Calculated properties

With HSE06, we obtain for CrAuS2 (P2/c) (remark: not the ground state) a net magnetization of 0.75 μ_B/atom. With GW (G₀W₀@HSE06), we obtain for orthorhombic Cu2BaSe2 (ε_biax = +2.4% in the (001) plane, all other strains zero) a calculated band gap of 1.52 eV. When unstrained Cu2BaSe2 (Pnma) is measured, the band gap is 1.63 eV (diffuse reflectance). With DSH+SOC, we obtain for hanawaltite (Hg7O3Cl2) ((001)-plane biaxial strain: +2%) a calculated band gap of 2.14 eV. Calculations on Cu2Tl2STe (Amm2) with HSE06 yield a calculated band gap of 0.90 eV. With r²SCAN, we obtain for MnCa2Se3 (Cmcm) (ferromagnetic configuration) a net magnetization of 0.83 μ_B/atom. With PET-OMat-S (machine-learned potential), we obtain for SnCd2GeP2Sb2 (C2) (remark: without LO-TO splitting) a top zone-centre optical mode of 300 1/cm. Calculations on Sc2Al3InN6 (P1) (on the lattice of Ga2Al3InN6) with HSE06 yield a calculated lowest direct bandgap of 4.173 eV and a median energy of optical excitations of 7.742 eV. Calculations on Co4ZnMgS8 (F-43m) ((111)-plane biaxial strain: -2%) with GW (G₀W₀@r²SCAN) (remark: doubtful: the k-points may have missed a band edge, or a crossing of bands) yield a calculated band gap of 1.46 eV. With r²SCAN, we obtain for RhBa4P (C2/m) a density of states N(E) averaged over approximately EF ± 0.2 eV of 0.617 states/eV per atom. With r²SCAN, we obtain for Cd4ZnHgSe5Te (Cm) (-1.5% uniaxial strain along [001]) an E_strain of 0.880 meV per atom and a longitudinal stress in uniaxial tension (+) or compression (−) of -0.587 GPa. With r²SCAN, we obtain for Mn3Pt3Hf2 (Pmmm) a mass density of 14.60 g/cc, a mean nearest-neighbour (NN) spacing of 2.797 Å, an a-axis length of 3.997 Å, a b of 4.013 Å, a c-axis length of 7.849 Å and a ⟨d⟩ from the Mn site to its 12 NNs of 2.814 Å. Calculations on C26H10F4S4 (P21/c) (at 1.5 GPa) with RS-DDH yield a calculated band gap of 3.19 eV.